Within r2SCAN, LiCaLaH6 (space group P3) is found to have a B0 of 32 GPa. As measured, CoCr2O4 (Fd-3m) has a bulk modulus of 209 GPa (powder, synchrotron XRD in diamond anvil cell). spinel cobalt(II) chromite (space group No. 227) was studied in r2SCAN, where its B0 equals 201 GPa. Nb3In2C (space group P4132) was studied in r2SCAN, where its formation enthalpy equals -0.27 eV atom⁻¹. Sr₄Al₆O₁₂S (space group No. 217) was studied in r2SCAN, where its magnetic moment per atom equals 0.00 μ_B/atom. A (211) slab of spinel MnRh₂O₄ was studied in r2SCAN+U (remark: may be polar), where its specific surface energy equals 1.76 J/m2. Within r2SCAN, the (100) surface of Hf2Zn (space group I4/mmm) is found to have a specific surface energy of 2.12 J/m2. Within r2SCAN, the (010) surface of Sc3Co2Si3 (space group Cmcm) is found to have a WF of 3.31 eV. Within r2SCAN, FeIr₇ (space group No. 225) is found to have a calculated band gap of 0.00 eV.